| Compound | Symmetry | System | Theory | Remark | Calculated band gap [eV] | lab value |
|---|---|---|---|---|---|---|
| Li2GeO3 | Cmc21 | (100) surface, 14.5 Å film | DFT-PBEsol | - | 3.83 | bulk Li2GeO3 (Cmc21): optical gap = 6.0 eV |
| HfO2 | P42/nmc | (100) surface, 7.2 Å film | DFT-PBEsol | - | 3.86 | bulk HfO2 (phase not stated): band gap = 5.68 eV (approximate value) |
| 6H-ZnS | - | - | DFT-PBEsol | - | 2.11 | band gap = 3.84 eV (6H) |
| Os2Hf Laves phase(10-10) | - | 13.5 Å thick film | DFT-PBE | - | 0.00 | bulk Os2Hf (C14, P63/mmc): band gap = 0 eV (a metal, no gap) |
| ordered Ga0.8Al0.2Sb(100) | Imm2 | 6.5 Å thick film | DFT-r2SCAN | - | 0.26 | Ga0.8Al0.2Sb (alloy, F-43m): band gap = 0.94 eV (300 K, cast ingot, p-type 8.6e17 to 2.8e18 cm-3, optical) |
| 1T-HfSe2 | - | 2D sheet, layer count 4 | rSCAN | - | 0.66 | bulk HfSe2 (P-3m1): band gap = 1.1 eV |
| Ba3NBi(10-10) | P63/mmc | 6.7 Å thick film | DFT-PBE | - | 0.43 | - |
| ZnAgZr4 | Cmmm | - | PBE+D2 | - | 0.00 | - |
| Sn2PbCdZnSe5 | Cm | - | HSE06@PBE | - | 0.60 | - |
| ordered Hf0.5Zr0.5STe0.5Se0.5 | - | 2D sheet | revPBE | doubtful: the gap is so narrow that the bands may be crossed or inverted | 0.08 | - |
| Janus SnSSe | P3m1 | - | DFT-HSE06 | - | 1.44 | SnSSe (alloy, P-3m1): band gap = 1.59 eV (nanostructure, diffuse reflectance) |
| ordered Mg0.5Zn0.5O | - | film with its surfaces parallel to the (010) planes, ~11 Å slab cut parallel to {10-10} of the hexagonal parent structure, with Cu occupying the outermost Mg sites | PW91 | - | 0.00 | - |
| CuAu-type InMg(110) | - | 11.6 Å thick film | PW91 | - | 0.00 | - |
| NaHS(010) | P21/m | 9.0 Å thick film | DFT-HSE06 | - | 4.21 | - |
| TiSiO4(100) | Cmmm | 15.7 Å thick film | HSEsol | - | 2.41 | - |
| GaS | P-6m2 | - | HSE06@PBE | - | 2.26 | GaS (phase not stated): band gap = 2.53 eV (single crystal, 298 K, indirect) |
| BaClBr | P4/nmm | (100) surface, 4.9 Å film | rev-vdW-DF2 | - | 4.97 | - |
| CsRbY2Cd2N4 | P222 | - | revPBE | - | 0.48 | - |
| rock-salt SnTe | - | - | SCAN | doubtful: so small a gap may close between the k-points | 0.02 | band gap = 0.3 eV (rock-salt, 0 K, direct) |
| GeC(11-20) | R-3m | 16.3 Å thick film | DFT (LDA) | - | 0.00 | - |
| Rb5KF6 | C2/m | - | HSEsol | - | 7.66 | - |
| face-centered cubic Ir(111) | - | 11.2 Å thick film | DFT (LDA) | - | 0.00 | bulk Ir (fcc, Fm-3m): band gap = 0 eV (a metal, no gap) |
| TaNaO3(11-20) | R3c | 8.2 Å thick film | PBE0@PBE | - | 5.41 | bulk TaNaO3 (orthorhombic perovskite, Pnma): band gap = 4.0 eV |
| Zn3Cd2MgO6 | P31m | - | DFT-PBEsol | - | 0.62 | - |
| Co3Ge2SeS | R3m | - | DFT-PBE | - | 0.00 | - |
| zinc-blende GaAs | F-43m | - | DFT-PBEsol | doubtful: the gap is so narrow that the bands may be crossed or inverted | 0.08 | band gap = 1.42 eV (zincblende, 300 K, spectroscopic ellipsometry) |
| SnMn3(0001) | P63/mmc | 6.5 Å thick film | DFT-r2SCAN | - | 0.00 | bulk SnMn3 (P63/mmc): band gap = 0 eV (a metal, no gap) |
| C | Fd-3m | (111) surface, 6.2 Å film, hydrogen-capped | r²SCAN+D4 | - | 3.31 | bulk C (diamond, Fd-3m): band gap = 5.5 eV (298 K) |
| InSn | C2/m | (010) surface, 8.5 Å film | DFT-PBE | - | 0.00 | bulk InSn (phase not stated): band gap = 0 eV (a metal, no gap) |
| AlBAs2(11-20) | R3m | 16.4 Å thick film | DFT-HSE06 | - | 0.80 | - |
| wurtzite InN | P63mc | - | HSE03 | - | 0.40 | band gap = 0.69 eV |
| ordered Sn0.5Ge0.5S2 | I41/a | 2D sheet, 1-layer-thick film | DFT-r2SCAN | - | 1.73 | - |